First-principles data

PBEsol gives trigonal InBNP in P3m1 a lowest zone-centre optic mode frequency (negative when imaginary) of 126.8 cm⁻¹.
PET-OMat-S (machine-learned potential) predicts that monoclinic MnCo3 in C2/m (remark: without LO-TO splitting) has a highest-frequency Γ mode without LO–TO splitting of 245 cm⁻¹.
PBEsol predicts that Sc2InBiO6 in Cm has an electron effective mass m* of 1.46 mₑ.
PBEsol gives LaSb3O8 in Cm a hole conductivity effective mass (directional harmonic mean) of 2.139 mₑ.
PBE predicts that tetragonal BaSc2HfO6 in P4/mmm has an electron effective mass m* of 0.61 mₑ.
LDA gives trigonal Ag5SnPbO6 in P312 (-2.25% axial strain in the [11-20] direction) a N(E) within ~0.4 eV of EF of 0.124 states/eV per atom.
PET-OMat-S+D3(BJ) (machine-learned potential) predicts that CdAl2O4 in I-4 (at 4 GPa) has a V/N of 12.9 Å^3/atom.
Experiment gives LiCuVO4 (Imma) an ordered moment of 0.31 μB (orthorhombically distorted inverse spinel, single crystal, for Cu, elastic neutron diffraction). PBEsol predicts that orthorhombic lithium copper vanadate has a maximum local spin moment of 0.595 Bohr magnetons.
PBEsol gives trigonal GaAlNP in P3m1 (under biaxial strain of -2% in the (10-10) plane) a V/N of 15.1 Å^3/atom.
rVV10 gives trigonal Ge2InSbTe5 in P3m1 (+1.6% axial strain in the [1-100] direction) a N(E) within ~0.2 eV of EF of 0.337 states/eV per atom, an elastic strain energy of 1.063 meV per atom and an axial stress under uniaxial loading (tensile positive) of 0.683 GPa.
In the lab, CdO (Fm-3m) at ambient pressure shows a volume of 12.95 Å³/atom (diffraction). PBE predicts that cubic cadmium oxide in Fm-3m (under 16 GPa pressure) has a V/N of 12.3 Å^3/atom.
Experimentally, unstrained MgTe (β, wurtzite, P63mc) has a band gap of 3.49 eV (direct). r²SCAN gives wurtzite magnesium telluride (under biaxial strain of +2% in the (0001) plane) a calculated energy gap of 2.93 eV.
PBEsol predicts that hexagonal ordered FeS0.5Te0.25Se0.25 in P-6m2 has a volumetric mass density of 7.598 g/cm³ and a ⟨dNN⟩ of 2.327 Å.
HSE06 gives a free-standing 2D crystal of molybdenum ditelluride an E_vac − E_CBM of 3.52 eV.
PBEsol predicts that monoclinic ordered MgSe0.25Te0.75 in Cm has a V/N of 31.7 Å^3/atom.
PBEsol+D3(BJ)-ATM predicts that delafossite ScCuO2 in R-3m (+2.25% shear strain between [11-20] and [1-100]) (remark: doubtful) has a hole conductivity effective mass (directional harmonic mean) of 0.843 mₑ.
In experiments on SrTiO3 (Pm-3m), the volume is 11.85 Å³/atom (diffraction). rev-vdW-DF2 gives cubic STO a V/N of 12.1 Å^3/atom.
SevenNet-l3i5 (machine-learned potential) predicts that tetragonal Al3NAs2 in I-4m2 (remark: doubtful: it relaxed to a cell whose proportions differ from the given one's by over 8%) has a Hill-averaged shear modulus GH of 30.94 GPa, a VRH Young's modulus of 82.49 GPa, an elastic modulus C11 of 126.4 GPa, an elastic modulus C12 of 48.07 GPa, an elastic modulus C13 of 70.09 GPa and an elastic modulus C33 of 111.3 GPa.
PBEsol predicts that B2 ScRu in Pm-3m (-3.6% axial strain in the [001] direction) has a lowest zone-centre optic mode frequency (negative when imaginary) of 223.4 cm⁻¹.
HSE06@PBE predicts that rhombohedral molybdenum disulphide (under biaxial strain of -2% in the (0001) plane) has a calculated lowest direct bandgap of 2.706 eV.
PBEsol predicts that trigonal GeSi5C6 in P3m1 (lattice fixed to that of SnSi5C6) has a hole conductivity effective mass (directional harmonic mean) of 0.572 mₑ.
LDA gives InAlPSb in Pmm2 (on the lattice of InGaPSb) (remark: doubtful: the gap is so narrow that the bands may be crossed or inverted) a calculated energy gap of 0.04 eV.
PET-OMAD-S (machine-learned potential) gives tetragonal Ag3Al5 in P4/mmm (under biaxial strain of +2% in the (001) plane) a V/N of 16.7 Å^3/atom.
Experiment gives unstrained AlTaO4 (Pbcn) a volume of 10.06 Å³/atom (diffraction). PET-OMat-S (machine-learned potential) gives AlTaO4 in Pbcn (-1% biaxial strain in the (100) plane) a V/N of 10.2 Å^3/atom.
PBE+D3 gives tetragonal SrAl2SnO6 in I-42m a hole conductivity effective mass (directional harmonic mean) of 1.211 mₑ.
Experimentally, unstrained TiO2 (anatase, I41/amd) has an electron mass of 1 m_e (smallest effective mass, slightly oxygen-deficient). PBEsol gives brookite (titanium dioxide) (under biaxial strain of -1.6% in the (010) plane) an electron effective mass m* of 1.67 mₑ.
PBEsol predicts that rhombohedral Ti2RuFeO6 in R3 (under 1.5 GPa pressure) has a ΔV/V of -0.593 %.
r²SCAN predicts that hexagonal Ge3C in P-6m2 has a V/N of 17.4 Å^3/atom.
SevenNet-0 (machine-learned potential) predicts that tetragonal MoGeSi in I4mm has a V/N of 14.4 Å^3/atom.
PET-OMat-S (machine-learned potential) gives Cr3Si-type Nb3Si a formation enthalpy of -0.35 eV/atom.
PBEsol predicts that orthorhombic Ta2S5 in Cmmm has a V/N of 23.8 Å^3/atom.
PBEsol predicts that monoclinic NaLi2Sc3N3Cl3 in Cm (under biaxial strain of -1.2% in the (010) plane) has an elastic strain energy of 1.825 meV per atom and a mean in-plane stress (negative in compression) of -1.700 GPa.